HgCu₂SiS₄ (Pmn2₁), (110) surface plane, HgS-terminated, with CuS beneath, from the bulk band edges by HSE -> E_vac − E_VBM 5.63 eV
AgMg2InTe4 (I-42m), Ag on Mg's site, in the growth that favours it most by r²SCAN+rVV10 with HSE06 band edges (remark: further charges may be stable) -> midgap formation energy 0.27 eV
perovskite calcium zirconium sulfide, Ni substitutional on Zr (Ni_Zr), in the growth that favours it most by r²SCAN with HSE06 band edges (remark: further charges may be stable) -> formation energy at the VBM for charge state 0 2.52 eV, formation energy at the VBM for charge state -1 2.97 eV, formation energy at the VBM for charge state -2 3.53 eV, formation energy at the VBM for charge state -3 5.79 eV, formation energy at the VBM for charge state -4 8.27 eV
InAsS3 (Pnma), S on As's site by r²SCAN+rVV10 with HSE06 band edges -> E_ZPL (electron capture, initial charge 0) 0.85 eV, relaxation energy for electron capture in charge state 0 0.34 eV, average vibrational quantum for electron capture by a centre of charge 0 27 meV, lower-bound estimate of the Huang–Rhys parameter S for electron trapping in charge state 0 12.8, classical CC-diagram barrier to nonradiative electron trapping by a defect of charge 0 0.19 eV, PL band maximum ħω_max for radiative capture of a CBM electron in charge state 0 0.51 eV
La2Zr2O7 (C2/m), Al on Zr's site by HSE -> (1+/2+) thermodynamic transition level above the valence band edge 1.00 eV, (1+/2+) thermodynamic transition level below the conduction band edge 4.64 eV, (1−/1+) thermodynamic transition level above the valence band edge 1.22 eV, (1−/1+) thermodynamic transition level below the conduction band edge 4.42 eV
Al₅C₃N (P6₃/mmc), (101̄0) surface plane, Al₃C₂-terminated, with Al₄C₂N₂ beneath, from the bulk band edges by r²SCAN -> electron affinity χ 2.96 eV
rock salt magnesium sulphide, Li substitutional on Mg (Li_Mg) by r²SCAN with HSE06 band edges (remark: further charges may be stable) -> number of unpaired electrons in the 0 charge state 1, number of unpaired electrons in the -1 charge state 0.00
RuMn₂V₃ (P4/mmm), (103) surface plane, RuMn2V3-terminated, with RuMn2V3 beneath by r²SCAN -> local moment on the manganese atoms nearest the surface 3.42 μB, local moment on the ruthenium atoms nearest the surface 0.75 μB
Pb₃La₅ (P6₃/mcm), (0001) surface plane, terminated by a half-occupied layer of La, with La₃Pb₃ beneath by r²SCAN -> local moment on the lanthanum atoms nearest the surface 0.32 μB
double perovskite strontium copper tungstate, (001) surface plane, O-terminated, with 2 Sr beneath, from the bulk band edges by r²SCAN -> E_vac − E_VBM 3.97 eV
Ba₇ZrB₆O₁₈ (R3̄), (101̄1) surface plane, Ba-terminated, with 2 O beneath, from the bulk band edges by HSE -> electron affinity χ -0.80 eV
tetragonal scheelite BiVO4 (I41/a) by r²SCAN -> mean atomic volume 12.7 Å^3/atom [observed: BiVO4 (Pbcn): volume = 13.51 Å³/atom (diffraction)]